Crystal & Space group & Case & Theory & Remark & Result & experiment \\
\hline
Zn2SeTe & P3m1 & +2% biaxial (10-10) strain at constant perpendicular cell length & DFT-PBE & doubtful: the gap is so narrow that the bands may be inverted & m_e* 0.06 m₀ & - \\
CsVBr3 & P63/mmc & +3% (10-10) biaxial strain & RPBE & not the ground state & calculated electronic band gap 0.83 eV & - \\
LiNiAl2 & Fm-3m & - & optB88-vdW & - & calculated electronic band gap 0.00 eV & - \\
La4LuSc3O12 & P-1 & -1% [001] uniaxial strain & DFT-r2SCAN & - & reciprocal of the direction-averaged inverse hole effective mass 1.143 m₀; total energy per atom referenced to zero strain 0.939 meV/atom; uniaxial stress (+ tensile, − compressive) -2.003 GPa & - \\
AuZn3 & Pm-3m & in the AuCu3 lattice & rSCAN & - & mean carrier speed at the Fermi energy 13.83 10⁵ m/s & - \\
NaCu2 & P6/mmm & - & DFT-r2SCAN & - & theoretical density 5.563 g/cc; avg. NN distance r_NN 2.562 angstrom; unit-cell parameter a 4.493 angstrom; unit cell dimension c 2.562 angstrom; average Na-site bond length (12 nearest neighbors) 2.838 angstrom & - \\
InGaAl2S6 & R3 & - & SevenNet-l3i5 (machine-learned potential) & - & C44 21.50 GPa; ν_H 0.349; polycrystalline longitudinal sound velocity 5.841 km/s; transverse acoustic velocity v_T in polycrystalline form 2.816 km/s; θ_D^el 352.2 K & - \\
W7Cr & C2/m & - & PET-OMat-S (machine-learned potential) & - & incompressibility 283 GPa & - \\
indium(III) antimonide & - & in the GaSb lattice & PET-OMat-S+D3(BJ) (machine-learned potential) & - & polycrystalline longitudinal sound velocity 4.059 km/s; transverse acoustic velocity v_T in polycrystalline form 0.947 km/s; θ_D^el 105.1 K & unstrained InSb (F-43m): longitudinal speed of sound = 3.7 km/s, transverse speed of sound = 1.91 km/s (293 K), Debye temperature = 205 K (from elastic constants, ultrasonic elastic constants at low temperature) \\
SrHfP2 & R-3m & pressurized to 0.5 GPa & DFT-PBEsol & - & unit-cell parameter a 3.843 angstrom; unit cell dimension c 20.39 angstrom; theoretical density 6.268 g/cc; avg. NN distance r_NN 2.721 angstrom; smallest first-neighbour distance of hafnium 2.639 angstrom; longest center-to-vertex distance in the Hf coordination polyhedron 2.639 angstrom & - \\
iodargyrite (silver(I) iodide) & - & - & DFT-PBE & without LO-TO splitting & maximum zone-center phonon frequency (no LO-TO splitting) 109 cm⁻¹ & AgI (P63mc): highest zone-centre phonon = 112 cm⁻¹ (nanostructure, Raman scattering) \\
RuCo2NiSi8 & Cmmm & pressurized to 2.5 GPa & DFT-PBEsol & - & calculated electronic band gap 0.00 eV & - \\
titanium(IV) selenide & - & sheet & DFT-PBEsol & without LO-TO splitting & maximum zone-center phonon frequency (no LO-TO splitting) 309 cm⁻¹ & - \\
CoAgMgSb & Pmn21 & - & MACE-MPA-0 (machine-learned potential) & without LO-TO splitting & maximum zone-center phonon frequency (no LO-TO splitting) 257 cm⁻¹ & - \\
HfZrN2 & P-6m2 & +1.6% (0001) biaxial strain & PET-OMat-S (machine-learned potential) & - & total energy per atom referenced to zero strain 10.03 meV/atom; half-trace of the in-plane stress tensor (compression negative) 8.268 GPa & - \\
hafnium(IV) telluride & P-3m1 & +3.6% (0001) biaxial strain & PBE+D3(BJ) & - & near-Fermi-level density of states (DOS, window half-width ≈ 0.2 eV) 0.232 states/eV per atom; mean carrier speed at the Fermi energy 4.034 10⁵ m/s; total energy per atom referenced to zero strain 18.33 meV/atom; half-trace of the in-plane stress tensor (compression negative) 2.756 GPa & - \\
TaNbMo2S8 & Pm & - & r2SCAN+D3(BJ) & - & smallest first-neighbour distance of tantalum 2.436 angstrom; longest center-to-vertex distance in the Ta coordination polyhedron 2.458 angstrom & - \\
Au2CuInSn & P3m1 & - & PET-OMAD-S (machine-learned potential) & - & formation energy per atom -0.10 eV atom⁻¹ & - \\
SnGeS4 & I-4 & +1.6% [100] uniaxial strain & DFT-PBE & doubtful & reciprocal of the direction-averaged inverse hole effective mass 0.621 m₀ & - \\
HfWN2 & P-6 & - & PET-OMat-S (machine-learned potential) & - & C44 163.8 GPa; ν_H 0.281; polycrystalline longitudinal sound velocity 5.894 km/s; transverse acoustic velocity v_T in polycrystalline form 3.256 km/s; θ_D^el 475.9 K & - \\
PtPd3Ge2Si2 & Pm & - & revTPSS & - & near-Fermi-level density of states (DOS, window half-width ≈ 0.2 eV) 0.247 states/eV per atom & - \\
zinc tin trioxide & R3c & - & DFT-PBE & - & unit-cell parameter a 5.350 angstrom; unit cell dimension c 14.22 angstrom; theoretical density 6.558 g/cc; avg. NN distance r_NN 2.034 angstrom; d_min(Sn–any atom) 2.074 angstrom & a = 5.262, c = 14.003 Å (powder) \\
beta-trisilicon tetranitride & P63/m & -1% (0001) biaxial strain & GFN1-xTB (tight binding) & - & m_e* 1.30 m₀ & Si3N4 (amorphous): electron mass = 0.5 m_e (film, approximate value) \\
α-quartz SiO2 & P3221 & +0.5% biaxial strain in the (0001) plane & PBE+D4 & - & volume 12.8 Å3/atom & unstrained SiO2 (P3221): volume = 12.56 Å³/atom (diffraction) \\
Mg2Cd2SSeTe2 & Pmm2 & +0.5% (001) biaxial strain & DFT-PBEsol & - & reciprocal of the direction-averaged inverse hole effective mass 0.295 m₀ & - \\
GaAl2SbAs2 & I-4m2 & pressurized to 4 GPa & DFT-PBE & - & volume 24.3 Å3/atom & - \\
CuAu-ordered Ga2AsP & P-4m2 & +3% (001) biaxial strain & PBE0@PBE & - & calculated minimum direct band gap 1.741 eV & GaP0.5As0.5 (alloy, F-43m): smallest direct gap = 2.04 eV (polycrystal, 1e+17 carriers per cm³, 300 K, electroreflectance) \\
PdPt3Ge4 & Pm & - & PET-OMat-S (machine-learned potential) & - & lowest zone-centre optic mode frequency (negative when imaginary) 44.11 cm⁻¹ & - \\
MnFeAs & P-62m & at 6 GPa & DFT-PBE & - & total magnetic moment per atom 1.39 μB per atom & - \\
wurtzite GaP & P63mc & - & GFN1-xTB (tight binding) & - & transverse acoustic velocity v_T in polycrystalline form 3.263 km/s; θ_D^el 382.3 K & GaP (F-43m): transverse speed of sound = 3.75 km/s, Debye temperature = 446 K (300 K) \\
Ga4PAs3 & Cm & - & PBE+D3(BJ) & - & m_e* 0.05 m₀ & GaP0.25As0.75 (alloy, F-43m): electron mass = 0.15 m_e (5.7e+18 carriers per cm³, 300 K, n-type, reflectivity and Faraday rotation) \\
KB2C6 & Amm2 & +0.5% uniaxial strain along [010] & DFT-PBE & - & near-Fermi-level density of states (DOS, window half-width ≈ 0.2 eV) 0.230 states/eV per atom; uniaxial stress (+ tensile, − compressive) 1.554 GPa & - \\